Simulation summary

α-NaAlO2 (space group R-3m); r2SCAN meta-GGA; static permittivity: 7.9
zirconium titanium niobium nitride (ZrTiNbN₃) (space group No. 44), ε_biax = -1.6% in the (001) plane; CHGNet 0.3.0 (machine-learned potential); volume: 10.8 Å³ per atom
Ge₂SbGaSe₅ (space group No. 156); DFT-LDA; volume: 21.9 Å³ per atom
hafnium zirconium vanadium oxide (HfZrVO₆) (space group No. 156); SevenNet-0 (machine-learned potential); bulk modulus: 218 GPa
lanthanum cobalt zinc oxide (La₄CoZnO₈) (space group No. 65); PBE+U; lattice constant a: 5.548 Å; lattice constant b: 12.73 Å; lattice constant c: 5.548 Å
In₃Se₂S, atomically thin sheet, biaxial in-plane strain ε = +0.5%; rSCAN (remark: doubtful); ionization potential: 6.40 eV
WTiSi4 (space group Cmme); PET-OMAD-S (machine-learned potential) (remark: without LO-TO splitting); top optical phonon: 385 cm⁻¹
ZrHf2S4Se2 (space group P3m1); PBE0; calculated smallest direct gap: 2.720 eV
zirconium hafnium silicide (ZrHf₃Si₄) (space group No. 6), keeping the ZrTi₃Si₄ lattice; r2SCAN meta-GGA; calculated band gap: 0.00 eV
LaYAl2O6 (space group R32), -1% uniaxial strain along [0001]; HSE06@PBE; calculated smallest direct gap: 6.733 eV
tantalum tungsten silicide (TaWSi₄) (space group No. 65); DFT (PBE) (remark: doubtful: it includes the strain energy of another functional's geometry); energy of formation: -0.36 eV per atom
Fe₆SnGe₂Si₃ (space group No. 156); PET-OMat-S (machine-learned potential); energy of formation: -0.19 eV per atom
zirconium titanium oxide (ZrTiO₄) (space group No. 12), +1.6% uniaxial deformation along [010]; DFT (PBEsol); lattice constant a: 12.63 Å; lattice constant b: 3.929 Å; lattice constant c: 6.751 Å; density: 4.206 g/cm³; mean distance to the nearest neighbour: 1.912 Å; shortest distance from O to its first shell of neighbours: 1.758 Å [measured: unstrained ZrTiO4 (orthorhombic, Pbcn): density 5.06 g/cm³]
Pt3Cd (space group Pm-3m); SCAN (remark: doubtful); mean Fermi velocity: 4.218 10⁵ m/s
GeC (space group No. 156), ε_biax = -1.5% in the (0001) plane; GFN1-xTB (tight binding); volume: 12.1 Å³ per atom
Cd3TeO6 (space group P21/c); PET-MAD-S 1.6 (machine-learned potential); volume: 12.5 Å³ per atom
24R-SiC; DFT (PBEsol); mean electron mass: 0.45 electron masses [measured: SiC (alpha, wurtzite, P63mc): electron mass 0.6 m_e (300 K)]
barium copper hafnium oxide (BaCuHfO₄) (space group No. 107), P = 8 GPa; r2SCAN meta-GGA (remark: doubtful); density of states within about 0.2 eV of the Fermi level: 0.090 states/eV per atom
Ga₃BAs₄ (space group No. 215); GW (G₀W₀@PBE); calculated smallest direct gap: 1.176 eV
orthorhombic PtSi (space group No. 62), +1% uniaxial deformation along [100]; PET-OMAD-S (machine-learned potential); energy relative to the unstrained cell: 0.614 meV/atom; uniaxial stress, positive in tension: 1.318 GPa
CsCl-type RbI; DFT (PBE) (remark: without LO-TO splitting); top optical phonon: 52 cm⁻¹ [measured: RbI (Fm-3m): highest zone-centre phonon 76 cm⁻¹ (film, far-infrared transmission)]
cubic perovskite MgTiO₃; MACE-MPA-0 (machine-learned potential); energy of formation: -2.65 eV per atom [measured: MgTiO3 (R-3): formation enthalpy -1570 kJ/mol (298 K, Kubaschewski's thermochemical tables)]
scandium gallium indium nitride (ScGa₂In₃N₆) (space group No. 8); DFT (PBEsol); lowest optical phonon at the zone centre (negative if imaginary): 87.43 cm⁻¹
PbCdSeTe (space group Amm2), at 8 GPa; DFT (PBEsol); volume: 25.0 Å³ per atom